SnS (P21/m), +3% biaxial strain in the (010) plane by WC → theoretical bandgap 0.36 eV; vs expt.: unstrained SnS (Pnma): band gap 1.06 eV (single crystal, XPS and inverse photoemission)
Hf3VCo4 (P4/mmm) by N12 → atomic volume 14.3 A^3/atom
Ca3Fe2O5Br2 (I4/mmm) by PBEsol+DMFT → largest paramagnetic-state d-shell local moment at long times 4.608 μB, maximum equal-time d-shell moment 4.643 μB
cubic Ag7Ge (Fm-3m), (001) plane strained biaxially by -0.5% by r²SCAN → atomic volume 17.3 A^3/atom
rhombohedral NbSSe (R-3m) by DFT-LDA → mean density of states in a window of roughly ±0.2 eV centred on E_F 0.643 states/eV per atom
cubic perovskite BaNbO3 (Pm-3m), +1% biaxial strain in the (111) plane by r²SCAN → atomic volume 13.9 A^3/atom; vs expt.: unstrained BaNbO3 (Pm-3m): volume 13.18 Å³/atom (diffraction)
hexagonal Hf3RhSb2Zr3 (P-62m) by r²SCAN → mean density of states in a window of roughly ±0.2 eV centred on E_F 0.639 states/eV per atom
Ti2Ag3Al3 (Pmmm) by GGA-PBEsol → atomic volume 16.1 A^3/atom
orthorhombic Cd2HgO3 (Imm2) by PBEsol+D3 (remark: doubtful: it includes the strain energy of another functional's geometry) → E_form -0.77 eV/atom
monoclinic IrNi2PtSc2 (C2/c), sheared by +3.38% between the [001] and [010] axes by HSE → mean density of states in a window of roughly ±0.4 eV centred on E_F 0.596 states/eV per atom, elastic strain energy 4.053 meV atom⁻¹, shear stress τ 2.513 GPa
monoclinic Cl6MgZn2 (C2/m), (001) biaxial strain, ε_∥ = -2.25%, ε_⊥ = 0 by r2SCAN+rVV10 (remark: doubtful) → directional harmonic mean hole mass ⟨1/m_h*⟩⁻¹ 1.094 m_e
monoclinic C6H3Cl3 (C2/c), (001) plane strained biaxially by -1.6% by DSH → theoretical bandgap 6.62 eV